With EAM (force field), we obtain for Co₃CuAl₃ intermetallic (space group R3m) (uniaxial [0001] strain of +1.5%) (remark: doubtful: it relaxed to a cell whose proportions differ from the given one's by over 8%) an average volume per atom of 14 Å^3/atom. Experiment gives unstrained SnO (P4/nmm) a volume of 18.13 Å³/atom (296 K, diffraction). Calculations on α-SnO (space group P4/nmm) (+1.2% uniaxial strain along [110]) with HSE06+D3(BJ) yield an average volume per atom of 17 Å^3/atom. Calculations on scandium indium gallium nitride (ScIn₂Ga₂N₅) (space group R3m) with PET-OMat-S (machine-learned potential) yield an average volume per atom of 14 Å^3/atom. Calculations on Ga4TeS3 (space group C2/m) (P1 order with 50% unlike pairs) with SevenNet-0+D3(BJ) (machine-learned potential) yield an average volume per atom of 24 Å^3/atom. With DFT-r2SCAN, we obtain for YNaGe2S4 (space group P2/m) an average volume per atom of 21 Å^3/atom. With DFT-PBEsol, we obtain for Hf₄C₃Se (space group Cmmm) an average volume per atom of 14 Å^3/atom. Calculations on indium germanide (In₈Ge₃) (space group C2/m) (ε_biax = +2.4% in the (001) plane) with DFT-PBEsol yield an average volume per atom of 24 Å^3/atom. With DFT-r2SCAN, we obtain for MoAu₃Ni intermetallic (space group C2/c) an average volume per atom of 16 Å^3/atom. With PET-OMat-S (machine-learned potential), we obtain for CrAg₃ intermetallic (space group Pm-3m) an average volume per atom of 18 Å^3/atom. With DFT-PBEsol, we obtain for FeMn₃Ni₃ intermetallic (space group R3m) an average volume per atom of 10 Å^3/atom. With DFT-r2SCAN, we obtain for lanthanum yttrium scandium oxide (La₂YScO₆) (space group P-6m2) an average volume per atom of 20 Å^3/atom. Calculations on Ta₅WCr₄ intermetallic (space group P4/mmm) (pressure: 3 GPa) with DFT-HSE06 yield an average volume per atom of 15 Å^3/atom. Calculations on In₃BNAs₃ (space group Cm) with DFT-PBEsol yield an average volume per atom of 21 Å^3/atom. With HISS, we obtain for LaAu₄Ga₃ intermetallic (space group P4/mmm) an average volume per atom of 20 Å^3/atom. Calculations on NbRu₄Al₃ intermetallic (space group P4/mmm) with DFT-HSE06 yield an average volume per atom of 14 Å^3/atom. With MACE-MPA-0 (machine-learned potential), we obtain for gold zinc germanide (Au₄Zn₄Ge) (space group I4/mmm) an average volume per atom of 17 Å^3/atom. Calculations on Mn2Mg5Ga (space group Pbam) with PET-OMat-S (machine-learned potential) yield an average volume per atom of 18 Å^3/atom. Calculations on TaCu₈ intermetallic (space group I4/mmm) with SevenNet-0 (machine-learned potential) yield an average volume per atom of 13 Å^3/atom. With DFT-r2SCAN, we obtain for LaFeSi3 (space group I4mm) an average volume per atom of 17 Å^3/atom. Calculations on Mg2FeTaN4 (space group P2/m) with SevenNet-0 (machine-learned potential) (remark: not the ground state) yield an average volume per atom of 10 Å^3/atom. With SCAN+rVV10, we obtain for SbPS (space group P4/nmm) an average volume per atom of 20 Å^3/atom. With DFT-PBEsol, we obtain for Al₃Sb₂As (space group Cmcm) (uniaxial [001] strain of -1.2%) an average volume per atom of 21 Å^3/atom. In experiments on unstrained HgCoC4N4Se4 (I-4), the volume is 21.00 Å³/atom (213 K, diffraction). With DFT-HSE06, we obtain for HgCoC4N4Se4 (space group I-4) (+1.6% biaxial strain in the (001) plane) an average volume per atom of 25 Å^3/atom. With DFT-PBEsol, we obtain for HgCdSTe (space group R3m) (ε_biax = -2% in the (0001) plane) an average volume per atom of 29 Å^3/atom.